Calculated properties

We ran r²SCAN on BaSb2O(BO3)2 [#62] and found that its volume is 15.6 Å³ per atom. We ran r²SCAN on Rh3Al2B2 [#65] and found that its volume is 11.4 Å³ per atom. When ZnBeSi2N4 [P21] is calculated with HSE06, the volume is 9.3 Å³ per atom. When Au3Al [#59] is calculated with r²SCAN, the volume is 16.8 Å³ per atom. When Zr3SnO8 [P1] is calculated with r²SCAN, the volume is 11.9 Å³ per atom. When Sm (P63/mmc) is measured, the volume is 33.79 Å³/atom (diffraction). When face-centered cubic samarium is calculated with r²SCAN, the volume is 33.9 Å³ per atom. We ran r2SCAN+rVV10 on Y2Bi2O [#12] and found that its volume is 25.6 Å³ per atom. When HfRhSi [#62] is calculated with r²SCAN, the volume is 15.6 Å³ per atom. We ran HSE06 on Na4SnGe2S6 [C2] and found that its volume is 23.6 Å³ per atom. When Zr4C3O [#65] is calculated with r²SCAN, the volume is 12.8 Å³ per atom. We ran r²SCAN on Cr5Se6S2 [P-3m1] and found that its volume is 19.9 Å³ per atom. When Ca3Ta2O8 [#88] is calculated with HSE06, the volume is 13.2 Å³ per atom. We ran r²SCAN on Sm2MnRhO6 [P-1] and found that its volume is 11.7 Å³ per atom. When SrMgCl4 [#88] is calculated with r²SCAN, the volume is 26.1 Å³ per atom. Measurements on ScNiSn (Pnma) find a volume of 18.03 Å³/atom (diffraction). We ran r²SCAN on ScNiSn [P-62m] and found that its volume is 17.5 Å³ per atom. In experiments on YbH2 (Pnma), the volume is 11.84 Å³/atom (diffraction). When orthorhombic ytterbium dihydride is calculated with r²SCAN, the volume is 11.0 Å³ per atom. When HoFe6Ga6 [#71] is calculated with r²SCAN, the volume is 14.1 Å³ per atom. We ran r²SCAN on Y4PtAg3 [P4/mmm] and found that its volume is 23.1 Å³ per atom. We ran r2SCANh on AgGaSnS4 [#82] and found that its volume is 24.2 Å³ per atom. When Li3Mg4Ni [#123] is calculated with r²SCAN, the volume is 18.2 Å³ per atom. We ran r²SCAN on chalcopyrite magnesium germanium arsenide and found that its volume is 24.7 Å³ per atom. We ran r²SCAN on Nb4AlC3 MAX phase and found that its volume is 13.0 Å³ per atom. Experimentally, NaYS2 (R-3m) has a volume of 22.49 Å³/atom (302 K, diffraction). When NaYS2 (sodium yttrium sulfide) [#166] is calculated with r²SCAN, the volume is 22.6 Å³ per atom. We ran r²SCAN on Li5Sr3Ag2 [#127] and found that its volume is 28.4 Å³ per atom. In experiments on Bi2O3 (P21/c), the volume is 16.51 Å³/atom (diffraction). We ran HSE06 on monoclinic bismuth oxide and found that its volume is 17.1 Å³ per atom. When Ti3Si2 [#127] is calculated with r²SCAN, the volume is 15.1 Å³ per atom. When Ce3CoC4 [#2] is calculated with r²SCAN, the volume is 15.7 Å³ per atom. We ran r²SCAN on Ir3Te8 [#148] and found that its volume is 25.0 Å³ per atom. We ran r²SCAN on VW2B4 [#71] and found that its volume is 9.3 Å³ per atom. We ran r²SCAN on Li2Ni3Zn4 [#164] and found that its volume is 11.8 Å³ per atom. We ran r²SCAN on Sc2Pt4Al3 [#64] and found that its volume is 16.5 Å³ per atom. We ran r2SCAN+U on Mg5O2(AsO4)2 [#2] and found that its volume is 11.9 Å³ per atom.